Simulation summary

compound; symmetry; system; theory; remark; cell volume per atom [A^3/atom]; measured
ScRuGe; P-62m; (0001) biaxial strain, ε = -1.2%; PET-OMat-S (machine-learned potential); -; 16.3; -
BaCoFeAs2; I-4m2; (001) biaxial strain, ε = -1%; PBE; -; 19.6; -
Bi2FeAlO6; R3; -; MACE-MPA-0+D3(BJ) (machine-learned potential); -; 12.0; -
Sn3S2Se; P-3m1; uniaxial strain ε = +0.5% along [11-20]; PBEsol; -; 24.6; -
HfSnO4; P-4m2; at a pressure of 3 GPa; PBE; -; 11.4; -
MgHgSe2; P3m1; -; PW91; -; 28.8; -
Sc3InN4; I4/mmm; (001) biaxial strain, ε = +2%; PET-MAD-S 1.6 (machine-learned potential); -; 12.0; -
dicalcium germanide; Fm-3m; -; PET-MAD-S 1.6 (machine-learned potential); -; 30.9; Ca2Ge (P63mc): volume 31.39 Å³/atom (diffraction)
Fe7Ru; P-6m2; -; r²SCAN; -; 10.4; -
Pb3Zr2O7; I4/mmm; at a pressure of 3 GPa; revPBE; -; 15.4; -
MnP-type iron arsenide; Pnma; (010) biaxial strain, ε = -1.2%; MACE-MPA-0 (machine-learned potential); -; 13.0; unstrained FeAs (Pnma): volume 13.81 Å³/atom (diffraction)
ZrTi6N7; C2/m; (001) biaxial strain, ε = -1.6%; PBEsol; -; 9.5; -
Ga2PSb; P3m1; -; r²SCAN; -; 24.4; -
chromium(VI) oxide; Ama2; -; LDA; -; 12.6; volume 14.71 Å³/atom (diffraction)
rock-salt TiC; Fm-3m; -; PBEsol; -; 9.9; volume 10.13 Å³/atom (diffraction)
TaAl2; P6_222; at a pressure of 12 GPa; AM05; -; 15.2; -
In3GaTe2Se2; F222; -; WC; -; 27.4; -
HfNbO4; I4_1/a; -; PBEsol; -; 10.7; -
titanium mononitride; -; -; LDA; -; 9.2; volume 9.49 Å³/atom (diffraction)
SnSi3Ge4; Cc; -; PBE; -; 23.7; -
Nb8CN7; C2/m; -; PET-OMAD-S (machine-learned potential); -; 10.5; -
In5GaN6; P3m1; -; PBE; -; 15.4; -
GeOSe; P4/nmm; -; r²SCAN; -; 20.1; -
Sr2GeMnO6; P-3m1; -; SevenNet-l3i5 (machine-learned potential); not the ground state; 13.2; -
Ru4Pt2NiAl7; P4mm; -; PBEsol; -; 13.3; -
LiAlSn2Sb4; I-4; at 3 GPa; PBE; -; 30.8; -
Li2F; P-3m1; -; PBE+SOC; -; 12.2; -
PbSi5C6; P31m; -; PET-OMat-S (machine-learned potential); -; 11.6; -
Ti4ZrN5; R-3m; -; PET-OMat-S (machine-learned potential); -; 10.1; -
HfS2; P21/c; -; LDA; -; 19.0; -
6H-SiC; P63mc; started as P63mc; PBE; -; 10.5; volume 10.36 Å³/atom (6-layer polytype, diffraction)
Pd4InBi; P-6m2; at 8 GPa; PET-OMat-S (machine-learned potential); -; 17.1; -